r2SCAN run on yttrium indium fluoride (YInF6) [P4/mmm, tetragonal], (110) in-plane biaxial strain of -1.5% finished: out-of-plane strain normal to (110) = 1.403 %
WC run on Ge2N2O [Cc, monoclinic], under uniaxial strain of +0.5% in the [010] direction finished: V/N = 13.4 Å³ per atom [experimental value: unstrained Ge2N2O (Cmc21): volume 13.68 Å³/atom (diffraction)]
PBE run on Ag-Zn-Sn compound Ag3Zn3Sn2 [Pmm2, orthorhombic], at the lattice parameters of Ag3Cd3Sn2 finished: D(E) averaged from about 0.2 eV below to about 0.2 eV above E_F = 0.360 states/eV per atom
PBE run on calcium magnesium niobium phosphide (CaMgNb2P4) [P4/mmm, tetragonal], at the lattice parameters of CaMgTi2P4 finished: C44 = 47.59 GPa, Poisson's ratio (Voigt–Reuss–Hill average) = 0.266, v_L (polycrystal) = 6.651 km s⁻¹, polycrystalline transverse sound velocity = 3.753 km s⁻¹, Debye characteristic temperature from elastic data = 474.2 K
PBEsol run on Ni-Al compound NiAl2 [Fm-3m, cubic], at the lattice parameters of RhAl2 finished: D(E) averaged from about 0.2 eV below to about 0.2 eV above E_F = 0.464 states/eV per atom, mean Fermi velocity ⟨v_F⟩ = 8.654 10⁵ m/s, maximum local spin moment = 0.000 μB
LDA+U run on molybdenum niobium titanium oxide (MoNbTi2O8) [C2/m, monoclinic], at 4 GPa finished: calculated energy gap = 0.00 eV
rigid-ion Morse (force field) run on ZrGe2SiO8 [Amm2] finished: V/N = 10.1 Å³ per atom
PBE run on GeF4, 2D form (remark: without LO-TO splitting) finished: maximum zone-center phonon frequency (no LO-TO splitting) = 827 1/cm
PBEsol run on lanthanum yttrium gallium oxide (LaYGa2O6) [P4/mmm, tetragonal] finished: a = 3.828 Å, unit-cell edge length c = 7.649 Å, mass density = 6.865 g/cm³, nearest-neighbor distance averaged over all atoms = 2.063 Å, shortest center-to-vertex distance in the O coordination polyhedron = 1.887 Å, maximum distance from O to its first-shell neighbors = 1.937 Å
PBE+D3(BJ) run on ordered W0.5Mo0.5S2 [P-6m2, hexagonal], (0001) in-plane biaxial strain of -1.2% finished: out-of-plane strain normal to (0001) = 0.411 %
LAK run on Ta2VN3 [P-3m1], at 1.5 GPa finished: D(E) averaged from about 0.2 eV below to about 0.2 eV above E_F = 0.557 states/eV per atom
PET-MAD-S 1.6 (machine-learned potential) run on ordered Zr0.25Ti0.75Si [Pm, monoclinic], (100) in-plane biaxial strain of +1.2% finished: strain energy per atom = 4.054 meV per atom, average of the two in-plane principal stresses (tension taken as positive) = 3.391 GPa
PBEsol run on FeCo2Si [Fm-3m], +1% biaxial strain in the (001) plane, other dimensions held finished: mean Fermi velocity ⟨v_F⟩ = 2.737 10⁵ m/s, maximum local spin moment = 2.702 μB, strain energy per atom = 2.622 meV per atom, average of the two in-plane principal stresses (tension taken as positive) = 4.662 GPa [experimental value: unstrained FeCo2Si (L2_1 full Heusler, Fm-3m): ordered moment 2.6 μB (for Fe, 300 K, XMCD at L2)]
r2SCAN run on SrCuN [P63/mmc] finished: arithmetic mean of the Voigt and Reuss shear moduli = 49.47 GPa, Young's modulus (Voigt–Reuss–Hill average) = 126.5 GPa, C11 = 171.4 GPa, C12 = 84.82 GPa, C13 = 48.36 GPa, C33 = 156.7 GPa
PBE run on ordered Nb0.5Ta0.5N [P-3m1, trigonal] (remark: doubtful: it includes the strain energy of another functional's geometry) finished: ΔE_f = -0.97 eV per atom
SevenNet-l3i5 (machine-learned potential) run on ilmenite-type ZnSnO3 [R-3] finished: V/N = 11.9 Å³ per atom
PBE run on yttrium scandium indium nitride (Y3Sc2InN6) [P2/m, monoclinic], under uniaxial strain of +1.5% in the [100] direction finished: effective mass of electrons = 0.26 m_0
PET-OMat-S+D3(BJ) (machine-learned potential) run on ordered MoS0.25Se0.75Te [P3m1, trigonal] finished: compression modulus = 53 GPa
PBEsol run on Mn-Pt-Ag-Sn compound MnPtAgSn [F-43m, cubic] finished: D(E) averaged from about 0.2 eV below to about 0.2 eV above E_F = 0.377 states/eV per atom, mean Fermi velocity ⟨v_F⟩ = 6.319 10⁵ m/s, spin polarization near E_F = -6.89 %, maximum local spin moment = 3.678 μB
MACE-MPA-0 (machine-learned potential) run on GdH3O3 [P63/m] finished: V/N = 9.2 Å³ per atom [experimental value: volume 9.00 Å³/atom (diffraction)]
optB88-vdW run on Nb2Mo2Se5Te3 [P3m1] finished: D(E) averaged from about 0.4 eV below to about 0.4 eV above E_F = 0.461 states/eV per atom, maximum local spin moment = 0.004 μB
PET-MAD-S 1.6 (machine-learned potential) run on ZnIn2SiO6 [R-3, rhombohedral], (0001) in-plane biaxial strain of +2% finished: V/N = 10.7 Å³ per atom
MACE-MPA-0 (machine-learned potential) run on Sc-Au compound ScAu2 [P6/mmm, hexagonal], at 3 GPa finished: arithmetic mean of the Voigt and Reuss shear moduli = 11.63 GPa, Young's modulus (Voigt–Reuss–Hill average) = 33.64 GPa, C11 = 179.5 GPa, C12 = 172.4 GPa, C13 = 54.02 GPa, C33 = 113.6 GPa
PBEsol run on ordered Hf0.25Zr0.75Si2 [Amm2, orthorhombic] finished: ΔE_f = -0.74 eV per atom